Calculated properties

When TiRhCl6 (C2) is calculated with MACE-MPA-0+D3(BJ) (machine-learned potential), the atomic volume is 23 Å3/atom.
We ran SevenNet-l3i5 (machine-learned potential) on ScS (Immm) and found that its atomic volume is 18 Å3/atom. Experimentally, ScS (Fm-3m) has a volume of 17.23 Å³/atom (diffraction).